Simulation summary

1. ordered Hf0.75Ti0.25O2 (space group C222): PBE (remark: doubtful) hole eff. mass (directional harmonic avg.) 3.102 m₀
2. GaSe (space group P63/mmc), started as wurtzite: PBE+D3(BJ) V/N 24.5 Å³ per atom; vs experiment: GaSe (P-6m2): volume = 24.14 Å³/atom (diffraction)
3. HfTaV4 (space group R-3m), -4.5% biaxial strain in the (11-20) plane: PET-MAD-S 1.6 (machine-learned potential) V/N 15.0 Å³ per atom
4. zirconium nickel arsenide ZrNi4As2 (space group P4_2/mnm): PW91+SOC DOS within ~0.4 eV of E_F 0.724 states/eV per atom
5. Zn2CdSSe2 (space group Cm), under uniaxial strain of +1% in the [100] direction: HSE06@PBE computed min. direct gap 1.831 eV
6. ordered Sn0.5Ge0.5O2 (space group Cmmm): HSE06@PBE computed band gap 2.76 eV
7. Ag4Pd (space group Ccce): MACE-MPA-0 (machine-learned potential) (remark: without LO-TO splitting) highest optical phonon frequency at Γ 176 cm⁻¹
8. beryllium mercury zinc telluride BeHgZn2Te4 (space group Pm): HSE06@PBE computed band gap 1.70 eV
9. TaNO (space group C2/m), +1% biaxial strain in the (001) plane: PBEsol distance from Ta to its farthest first-shell neighbor 2.353 Å, relative change in the (001) interplanar spacing -0.559 %
10. indium aluminum arsenide In6AlAs7 (space group Cm), under uniaxial strain of -1.6% in the [100] direction: r2SCAN computed min. direct gap 0.404 eV
11. magnesium cobalt oxide MgCoO2 (space group Pmc2_1), (001) in-plane biaxial strain of -1.5%: PET-OMat-S (machine-learned potential) V/N 12.1 Å³ per atom
12. lutetium cobalt boride LuCo4B (space group P6/mmm), lattice fixed to that of YCo4B: LDA DOS within ~0.4 eV of E_F 1.196 states/eV per atom, spin polarization near the Fermi level -45.45 %, highest spin moment of any atom 1.445 μB
13. InN (indium mononitride) (space group P-6m2): GFN1-xTB (tight binding) (remark: doubtful: the cell is unstable against strain in DFT) K_0 108 GPa; vs experiment: InN (wurtzite, P63mc): bulk modulus = 144 GPa (X-ray diffraction)
14. NbTe4 (space group P4/mcc): MACE-MPA-0 (machine-learned potential) enthalpy of formation -0.39 eV atom⁻¹
15. α′-Ag3In (space group Pm-3m), at 20 GPa: LDA (remark: doubtful) DOS within ~0.2 eV of E_F 0.256 states/eV per atom
16. intermetallic NiFe (space group C2/m), [001] axis strained by +1.6%, remaining dimensions unchanged: PBE net magnetic moment μ 1.64 μ_B/atom; vs experiment: unstrained Fe0.5Ni0.5 (alloy, Fm-3m): saturation moment per atom = 1.56 μB (single crystal, 300 K, disordered, volume magnetization)